Calculated properties

* cubic CsPbBr3 in Pm-3m, -3% uniaxial strain along [110]: GW (G₀W₀@PBE) calculated E_gap 2.25 eV
* YGdO3 in P3m1, trigonal: DFT-HSE06 (remark: doubtful: the step to a band edge, which was taken from another method's bands, may not hold here) calculated E_gap 5.68 eV
* Hf3PbBa2O9 in P4/mmm, tetragonal, +1.5% equibiaxial strain in (110): HSE06@PBE calculated E_gap 4.62 eV
* VW3Se8 in P3m1, trigonal: DFT-r2SCAN calculated E_gap 0.00 eV
* Ti2ZrBa3O9 in P4/mmm, tetragonal: DFT-HSE06 calculated E_gap 3.28 eV
* K2SiF6 in Fm-3m, cubic, -1% equibiaxial strain in (111): DFT (LDA) calculated E_gap 7.86 eV; vs experiment: unstrained K2SiF6 (Fm-3m): optical gap = 9.6 eV (powder, 7.3 K, exciton peak in synchrotron VUV luminescence excitation spectrum)
* ZnCd3Te4 in P-43m, cubic: B3LYP calculated E_gap 1.78 eV
* AlInPSb in Pmm2, orthorhombic, +2.25% uniaxial deformation along [100]: GW (G₀W₀@PBE) calculated E_gap 0.82 eV
* Al2LuLaO6 in P4/mmm, tetragonal: HSE06@PBE calculated E_gap 4.89 eV
* thortveitite-type Mg2As2O7, +2% uniaxial deformation along [100]: WC calculated E_gap 2.79 eV
* CuCa2 in Pnma, orthorhombic: DFT-PBE calculated E_gap 0.00 eV
* ScBiGa2O6 in R3: GW (G₀W₀@PBE) calculated E_gap 3.95 eV